Computed values

crystal  symmetry  case  measured  functional  remark  result
rutile tin dioxide  P42/mnm, no. 136  -  volume = 11.91 Å³/atom (diffraction)  PBEsol  -  average volume per atom 12 Å3/atom
L12 ScAl3  Pm-3m  -  -  optB88-vdW  -  average volume per atom 17 Å3/atom
BaNd2Ti3O10  P21/m  -  -  PBE0  it relaxed far from the starting structure; 4f levels left out  calculated band gap 4.8 eV
monoclinic gallium oxide  -  -  -  r²SCAN  -  single-crystal elastic constant C66 97.6 GPa
sperrylite (platinum diarsenide)  -  on the r2SCAN structure  band gap = 0.5 eV  PBEsol-1/2  -  calculated band gap 0.3 eV
AlB2-type VB2  P6/mmm  -  volume = 7.82 Å³/atom (diffraction)  RPBE  -  average volume per atom 8 Å3/atom
RbPSe6  Pca21  -  a = 11.776, b = 6.858, c = 11.46 Å (293 K, diffraction, on the paper's own axes)  PBE0  -  length of lattice vector a 12.184 angstrom; length of lattice vector b 7.082 angstrom; lattice parameter c 11.771 angstrom
calcite calcium carbonate  R-3c, no. 167  -  a = 4.995, c = 17.081 Å (calcite, powder, precipitated at 25 C, no additive, XRD)  SCAN  -  length of lattice vector a 4.990 angstrom; lattice parameter c 16.893 angstrom
chalcopyrite copper aluminum ditelluride  -  on the r2SCAN+rVV10 structure  band gap = 2.06 eV (approximate)  r2SCAN with spin-orbit coupling  -  calculated band gap 1.6 eV
rhombohedral lithium niobate  R3c, no. 161  -  electronic permittivity = 4.5 (single crystal, at 1060 nm, square of refractive index at 1.06 um)  r²SCAN  -  high-frequency dielectric constant 4.90
CsGdCdSe3  Cmcm, no. 63  on the r2SCAN+rVV10 structure  band gap = 2.6 eV (single crystal, (010) face)  B3LYP  -  calculated band gap 3.4 eV
antiferroelectric orthorhombic sodium niobate  Pbcm, no. 57  on the r2SCAN structure  band gap = 3.26 eV  G₀W₀@HSE06  -  calculated band gap 4.6 eV
AlB2-type manganese diboride  P6/mmm, no. 191  -  volume = 7.92 Å³/atom (diffraction)  PBE  -  average volume per atom 8 Å3/atom
vanadium(III) oxychloride (VOCl)  Pmmn, no. 59  -  ordered moment = 1.3 μB (for V, 2 K, neutron powder diffraction)  HSE06+D3  -  V spin moment 1.50 Bohr magnetons
dithallium tritelluride (Tl2Te3)  Cc, no. 9  -  Tl2Te3 (C2/c): formation enthalpy = -90.2 kJ/mol (at 298 K, by electromotive force measurements)  r2SCAN+rVV10  -  heat of formation -0.2 eV atom⁻¹
LaPt  Cmcm, no. 63  -  formation enthalpy = -199 kJ/mol (298 K, high temperature calorimetry)  optB88-vdW  -  heat of formation -1.3 eV atom⁻¹